{"formula": "Gd3Si2H4", "sg": "Cmmm", "xc": "DFT (r2SCAN)", "site magnetic moment (max.) [μB]": 6.94, "saturation magnetic polarisation Js [T]": 0.00, "spin polarization ratio at the Fermi energy (absolute value) [%]": 0.0, "FM stabilisation energy against the most favourable competing order [meV per magnetic atom]": -9}
{"formula": "B19 TiPd", "xc": "DFT (r2SCAN)", "V/N [Å3/atom]": 16, "observed": "TiPd (Pm-3m): volume = 16.08 Å³/atom (diffraction)"}
{"formula": "intermetallic Na2AuIn", "sg": "Cmcm", "xc": "DFT (r2SCAN)", "net spin moment [μB per atom]": 0.0}
{"formula": "NaLaS2 (sodium lanthanum sulfide)", "sg": "R-3m", "xc": "HSE06, on the structure from r2SCAN+rVV10", "high-frequency dielectric constant (HSE06)": 4.66}